Computed values

Compound, Space group, Case, Theory, Remark, Result, measured
Cu8Ga, I4/mmm, "+2% uniaxial strain along [001], other dimensions held", WC, -, density of states within about 0.2 eV of the Fermi energy 0.321 states/eV per atom, -
ordered Ga₀.₆₂₅Al₀.₃₇₅Se₀.₆₂₅S₀.₃₇₅, "P3m1, #156", P = 4.5 GPa, r2SCAN+D3(BJ), doubtful, me* 0.72 m0, -
ordered SbGaS₀.₅Te₂.₅, "Cm, #8", -, SG4, doubtful: it includes the strain energy of another functional's geometry, enthalpy of formation -0.05 eV per atom, -
ordered Hg₀.₇₅Zn₀.₂₅S₀.₅Se₀.₅, "P3m1, #156", under uniaxial strain of +0.5% in the [1-100] direction, DFT (PBEsol), -, cell volume per atom 25.5 Å³/atom, -
TiW2Mo4Al, R3m, -, vdW-DF-C09, -, density of states within about 0.4 eV of the Fermi energy 0.841 states/eV per atom, -
Li₂MgPbS₄, "I-4, #82", -, r2SCAN meta-GGA, -, enthalpy of formation -1.09 eV per atom, -
UCu₂P₂, "P-3m1, #164", -, DFT (PBEsol), -, spin polarization around the Fermi energy 99.05 %; largest local magnetic moment (spin contribution) 1.716 μB, ordered moment 2 μB (for U)
La₂Sc₄Sb₂S, "Cm, #8", lattice fixed to that of La₂Sc₄As₂S, HSE12s, -, calculated bandgap energy 0.00 eV, -
LaLuNi₄Ga₂, "P-6m2, #187", -, r2SCAN meta-GGA, -, "C33 120.3 GPa; C44 24.18 GPa; ν (Hill average) 0.332; speed of sound (longitudinal, polycrystalline) 4.148 km/s; isotropic aggregate VS 2.082 km/s; Debye temperature (elastic) 271.6 K", -
B₂PAs, "R3m, #160", -2.4% biaxial strain parallel to (10-10), MACE-MPA-0 (machine-learned potential), -, cell volume per atom 12.4 Å³/atom, -
Mg2Cd2ZnS5, Imm2, -, vdW-DF-cx, -, calculated Eg^dir 1.915 eV, -
In₆GaBi, "P4/mmm, #123", "(100) biaxial strain, ε∥ = +3%, ε⊥ = 0", optPBE-vdW, -, density of states within about 0.2 eV of the Fermi energy 0.482 states/eV per atom, -
ZnTa2O6, P42/mnm, "+1.5% biaxial strain in the (100) plane, other dimensions held", HSE06+BSE, -, reflectance at 589 nm 17.09 %; refractive index at a wavelength of 589 nm 2.410, -
Zr₃C, "P6₃22, #182", -, SevenNet-0 (machine-learned potential), -, enthalpy of formation -0.49 eV per atom, -
Ni₃Te₄, "C2/m, #12", -, DFT (PBEsol), -, density of states within about 0.2 eV of the Fermi energy 0.563 states/eV per atom, -
CdCr₂SnO₆, "R3, #146", -, SevenNet-0 (machine-learned potential), -, wavenumber of the lowest-lying optical phonon at the Brillouin zone centre (negative if imaginary) 90.96 1/cm, -